First-principles data

Compound  Space group  Case  Method  Remark  Calculated electronic band gap [eV]  experimental value
Bi$_2$TbO$_4$Br  P4/mmm  -  HSE06  4f levels left out  2.2  -
Ga2AlAsTe3  P1  -  an optimally tuned hybrid with spin-orbit coupling  -  1.6  -
KCuMg28Al2O32  Cmmm  no spin  r²SCANh  -  2.6  -
Zn$_7$MgCu$_{16}$Si$_8$S$_{32}$  Cm  -  r²SCANh  -  2.6  -
Sn$_3$Zn$_2$O$_8$  P6$_3$mc  -  HSE06  -  3.2  -
WSr$_3$N$_4$  C2/c  -  r²SCAN+rVV10  -  2.3  -
Al31RuO48  R3  -  HSE06  -  2.6  -
Sr3WO6  R-3  -  HSE06  -  4.6  -
AgGa2AsSe2  I-4m2  -  DD-RSH-CAM with spin-orbit coupling  -  1.1  -
Na$_2$YCO$_3$F$_3$  Pbca  -  r²SCAN+rVV10  -  6.2  -
RbY2AgS4  Cmcm  -  HSE06  -  2.3  -
wurtzite AlN  P63mc  -  HSE06  -  5.6  band gap = 6.2 eV (wurtzite, 300 K, direct)
Cu$_3$SbTe$_4$  I$\bar{4}$2m  -  HSE06  -  0.0  -
ZrAgRbS$_3$  Cmc2$_1$  -  HSE06  -  2.2  -
HgGeN$_2$  Pna2$_1$  -  HSE06  -  1.2  -
BaZnO2  P3121  -  an optimally tuned hybrid with spin-orbit coupling  -  4.7  -
PbBe$_2$GeP$_4$  I$\bar{4}$  -  HSE06  -  0.7  -
WO$_8$P$_2$  C2/m  -  HSE06  -  3.6  -
wurtz-stannite MgCu$_2$SiS$_4$  -  -  an optimally tuned hybrid with spin-orbit coupling  -  3.5  band gap = 3.2 eV (powder, UV/Vis/NIR diffuse reflectance)
InLiSi$_2$O$_6$ pyroxene  -  -  HSE06  -  5.7  -
Sn$_3$Se$_3$S  P2$_1$/m  -  HSE06  -  0.1  -
LiSbTeO$_6$  P$\bar{3}$1c  -  HSE06  -  4.3  -
InSbSe  Pm  -  HSE06  -  1.4  -
Sr2SiS4  P21/m  -  r2SCAN  -  3.4  band gap = 4.35 eV (monoclinic P21/m, powder, diffuse reflectance)
CdCrO4  Cmcm  -  HSE06  -  3.5  -
Au$_2$CdGeTe$_2$Se$_2$  C2  -  r²SCAN+rVV10  -  1.3  -
CdGa4As4S  R3m  -  r2SCAN  -  0.9  -
GaBiSe$_3$  Ama2  -  G0W0 with spin-orbit coupling  -  1.7  -
Ca$_6$Si$_2$O  P2$_1$/c  -  DD-r²SCANH  -  0.8  -
W$_{31}$Ba  Fm$\bar{3}$m  -  r2SCAN  -  0.0  -
InZnSiAs$_3$  Cm  -  HSE06  -  0.7  -
ordered CdTe$_{0.25}$S$_{0.75}$  P$\bar{4}$3m  -  DD-r²SCANH with spin-orbit coupling  -  1.9  -